DFT results

triclinic Ga2 N5 P1 Si2 Sr2 (space group P1) (at the lattice parameters of Sr2Al2Si2PN5) was studied in GGA-PBEsol (remark: without LO-TO splitting), where its top optical phonon equals 942 cm-1.

Heusler ZrNi2In (space group Fm-3m) was studied in GGA-PBEsol, where its energy of formation equals -0.45 eV/atom.

Within GGA-PBEsol, Zn3SSeTe (space group Cm) is found to have a mean electron mass of 0.11 m_e.

Within r²SCAN, Ni3S2 (space group R32) is found to have a lowest optical phonon at the zone centre (negative if imaginary) of 192.9 cm⁻¹.

Within EAM (force field), orthorhombic Au1 Co2 Fe2 Ti1 (space group Imm2) (+2% isotropic strain within the (001) plane) is found to have an energy relative to the unstrained cell of 7.645 meV/atom and a mean in-plane stress, positive in tension of 4.475 GPa.

Within HSE, cubic Li7 Ni1 (space group Fm-3m) is found to have a calculated band gap of 0.00 eV.

Within PET-OMat-S (machine-learned potential), orthorhombic Fe1 Pt5 (space group Cmmm) (remark: without LO-TO splitting) is found to have a top optical phonon of 191 cm-1.

Within rigid-ion Morse (force field), n = 3 Ruddlesden–Popper Sr4Ti3O10 (+0.8% isotropic strain within the (110) plane) is found to have an energy relative to the unstrained cell of 1.541 meV/atom and a mean in-plane stress, positive in tension of 2.376 GPa.

Within r²SCAN-L, tetragonal ordered Zr0.5Ti0.5MoSi (space group P4mm) is found to have a calculated band gap of 0.00 eV.

hexagonal Fr1 Lu1 Te2 (space group P63/mmc) was studied in PET-MAD-S 1.6 (machine-learned potential), where its volume equals 38.8 Å³/atom.

LiPS (space group P21/m) was studied in WC (remark: doubtful: it includes the strain energy of another functional's geometry), where its energy of formation equals -0.66 eV/atom.

tetragonal Ag3 Ba1 Lu2 (space group P4/mmm) was studied in r²SCAN, where its phonon-limited resistivity at 300 K equals 23.6 μΩ cm.

MgCN2 (space group R-3m) (-2.4% uniaxial strain along [11-20]) was studied in PET-MAD-S 1.6 (machine-learned potential), where its energy relative to the unstrained cell equals 2.617 meV/atom and its uniaxial stress, positive in tension equals -3.259 GPa.

Within r²SCAN, ZrTaFe2 (space group P4/mmm) (on the lattice of ZrTaRu2) is found to have a density of states within about 0.2 eV of the Fermi level of 0.921 states/eV per atom, a mean Fermi velocity of 3.278 10⁵ m/s, a spin polarisation near the Fermi level of -11.48 % and a largest spin moment on one atom of 2.069 μB.

Within r²SCAN, trigonal ordered TiSi0.5Ge1.5 (space group P3m1) (at the lattice parameters of Sn2SiGe3) is found to have a lowest optical phonon at the zone centre (negative if imaginary) of 31.54 cm⁻¹.

Within HSE, hexagonal ordered Mg0.75Zn0.25O (space group P-6m2) (-0.75% isotropic strain within the (0001) plane) is found to have a calculated smallest direct gap of 4.407 eV.

Within GW (G0W0@r²SCAN), monoclinic ordered MgSi0.5Ge0.5O3 (space group C2/m) is found to have a calculated band gap of 6.67 eV.

orthorhombic Mn1 Ta3 (space group Cmmm) was studied in HSE03, where its density of states within about 0.2 eV of the Fermi level equals 0.626 states/eV per atom and its mean Fermi velocity equals 5.823 10⁵ m/s.

Within GGA-PBEsol, tetragonal Au1 Ga2 La1 Zn1 (space group I-4m2) is found to have a density of states within about 0.2 eV of the Fermi level of 0.372 states/eV per atom, a shear modulus (Hill average) of 39.44 GPa, a Young's modulus (Hill average) of 103.8 GPa, an elastic constant C11 of 149.8 GPa, an elastic constant C12 of 45.15 GPa and an elastic constant C13 of 78.35 GPa.

orthorhombic Br2 Cl2 Cs2 Pt1 (space group Pmm2) (-2% isotropic strain within the (001) plane) was studied in r²SCAN, where its lowest optical phonon at the zone centre (negative if imaginary) equals 51.33 cm⁻¹, its mean electronic relative permittivity equals 2.702 and its long-wavelength refractive index (mean over directions) equals 1.644.

monoclinic ordered AgInS1.5Se0.5 (space group C2) was studied in PET-MAD-S 1.6 (machine-learned potential) (remark: without LO-TO splitting), where its top optical phonon equals 308 cm-1.

Ruddlesden–Popper Sr3Ti2O7 (space group I4/mmm) (applied [100]–[001] shear of +2.25%) was studied in HSE, where its calculated smallest direct gap equals 3.683 eV.

Within GW (G0W0@r²SCAN), In4NP3 (space group P-4m2) is found to have a calculated band gap of 0.47 eV.

Within LAK, tetragonal Rh2 Ru1 Ti1 (space group P4/mmm) is found to have an energy of formation of -0.48 eV/atom.

rhombohedral Hf3 W2 (space group R-3m) (at the lattice parameters of Ta3W2) was studied in LDA, where its calculated band gap equals 0.00 eV.

tetragonal Ag2 Rh1 Ti1 (space group I4/mmm) was studied in r²SCAN, where its calculated band gap equals 0.00 eV.

Within r²SCAN+D3(BJ)-ATM+SOC, orthorhombic Fr2 Se3 (space group Cmc21) is found to have a hole mass (harmonic mean over directions) of 2.261 m_e.

Within r²SCAN, LaAuInGa2 (space group Imm2) is found to have a density of states within about 0.2 eV of the Fermi level of 0.268 states/eV per atom, a Drude plasma energy (mean over directions) of 4.032 eV and a resistivity times mean free path, ρλ (mean over directions) of 23.34 10⁻¹⁶ Ω m².

rhombohedral Pb4 S1 Sn1 Te4 (space group R-3m) (+1% isotropic strain within the (10-10) plane) was studied in GGA-PBEsol, where its energy relative to the unstrained cell equals 1.451 meV/atom and its mean in-plane stress, positive in tension equals 0.736 GPa.

In the lab, Cd0.6Mg0.4Te (alloy, F-43m) shows a band gap of 2.35 eV (film, 5 K). tetragonal ordered Cd0.6Mg0.4Te (space group I-4m2) was studied in HSE, where its calculated smallest direct gap equals 2.145 eV.

Within r²SCAN, cubic Al1 Mn3 (space group Fm-3m) (remark: not the ground state) is found to have a mean Fermi velocity of 3.831 10⁵ m/s.

rhombohedral K1 Lu1 Te2 (space group R-3m) was studied in GGA-PBEsol, where its energy of formation equals -1.31 eV/atom.